DFT results

Task: estimate the DFT-PBEsol result for AlBGaN3 [P3m1] (at 10 GPa).
Answer: unit-cell parameter a 2.918 Å, unit cell dimension c 7.227 Å, density 4.659 g/cm^3, average distance from each atom to its closest neighbor 1.712 Å, shortest bond length from N to its first coordination sphere 1.502 Å and longest N–X distance (X = first-shell neighbor) 1.908 Å

Q: What does PBE+D3(BJ) give for Nb2S2SeTe [P3m1] (P3m1 order with 8% unlike pairs)?
A: The unit-cell parameter a is 3.419 Å, the unit cell dimension c is 12.30 Å, the density is 6.090 g/cm^3 and the average distance from each atom to its closest neighbor is 2.533 Å.

Q: What does DFT-PBEsol give for FeSe (iron(II) selenide) [P6_3/mmc] (-0.75% uniaxial strain along [1-100])?
A: The unit-cell parameter a is 3.711 Å, the unit cell dimension c is 4.910 Å, the density is 7.606 g/cm^3, the average distance from each atom to its closest neighbor is 2.461 Å, the shortest bond length from Fe to its first coordination sphere is 2.455 Å and the longest Fe–X distance (X = first-shell neighbor) is 2.478 Å.
In experiments on unstrained FeSe (NiAs type, P63/mmc), a = 3.62, c = 5.92 Å (298 K). In experiments on unstrained FeSe (hexagonal, P63/mmc), the density is 6.7 g/cm³ (298 K).

Q: What does DFT (r2SCAN) give for HfO6Sr2Ti [Amm2] (+1.5% biaxial strain in the (001) plane)?
A: The unit-cell parameter a is 8.079 Å, the cell parameter along the b axis is 5.798 Å, the unit cell dimension c is 5.682 Å, the density is 6.209 g/cm^3, the average distance from each atom to its closest neighbor is 2.099 Å and the shortest bond length from O to its first coordination sphere is 1.880 Å.

Task: estimate the DFT-PBEsol result for C2GePb3 [Cmc2_1] (at 4 GPa).
Answer: unit-cell parameter a 3.558 Å, cell parameter along the b axis 23.73 Å, unit cell dimension c 5.863 Å, density 9.637 g/cm^3, average distance from each atom to its closest neighbor 2.329 Å and shortest bond length from C to its first coordination sphere 2.226 Å

Q: What does DFT-PBEsol give for Pb2SnTiO6 [Amm2] (-0.5% biaxial strain in the (001) plane)?
A: The unit-cell parameter a is 3.975 Å, the cell parameter along the b axis is 7.926 Å, the unit cell dimension c is 8.306 Å, the density is 8.592 g/cm^3, the average distance from each atom to its closest neighbor is 2.041 Å and the shortest bond length from Ti to its first coordination sphere is 1.787 Å.

Task: estimate the DFT-PBEsol result for LaYO3 (lanthanum yttrium oxide) [P3m1] (at 20 GPa).
Answer: unit-cell parameter a 3.699 Å, unit cell dimension c 5.464 Å, density 7.075 g/cm^3, average distance from each atom to its closest neighbor 2.238 Å, shortest bond length from La to its first coordination sphere 2.259 Å and longest La–X distance (X = first-shell neighbor) 2.489 Å

Task: estimate the DFT (LDA) result for CCrTaV [P-3m1] (at 6 GPa).
Answer: unit-cell parameter a 2.919 Å, unit cell dimension c 12.46 Å, density 10.69 g/cm^3, average distance from each atom to its closest neighbor 2.177 Å, shortest bond length from Ta to its first coordination sphere 2.144 Å and longest Ta–X distance (X = first-shell neighbor) 2.144 Å

Task: estimate the DFT-PBE result for Be2CLi2Te [P4mm].
Answer: unit-cell parameter a 3.375 Å, unit cell dimension c 6.913 Å, density 3.618 g/cm^3, average distance from each atom to its closest neighbor 2.136 Å, shortest bond length from C to its first coordination sphere 1.780 Å and longest C–X distance (X = first-shell neighbor) 1.780 Å

Task: estimate the DFT-PBEsol result for AlAs3Ba3 [Cmce].
Answer: unit-cell parameter a 19.72 Å, cell parameter along the b axis 6.815 Å, unit cell dimension c 13.21 Å, density 4.966 g/cm^3, average distance from each atom to its closest neighbor 2.835 Å and shortest bond length from Al to its first coordination sphere 2.504 Å
As measured, AlAs3Ba3 (Cmce) has a = 19.854 Å (single crystal, 200 K, single-crystal X-ray diffraction, on the paper's own axes) and a density of 4.87 g/cm³ (orthorhombic, 200 K, from X-ray cell).

Q: What does DFT-PBEsol give for AlBiO6Sr2 [Fm-3m]?
A: The unit-cell parameter a is 7.947 Å, the density is 6.711 g/cm^3 and the average distance from each atom to its closest neighbor is 2.101 Å.

Task: estimate the PBE+D3(BJ) result for HfS2Se2Sn [Pm] (+2.4% biaxial strain in the (100) plane).
Answer: unit-cell parameter a 5.786 Å, cell parameter along the b axis 3.757 Å, unit cell dimension c 6.700 Å, density 5.923 g/cm^3, average distance from each atom to its closest neighbor 2.600 Å and shortest bond length from S to its first coordination sphere 2.522 Å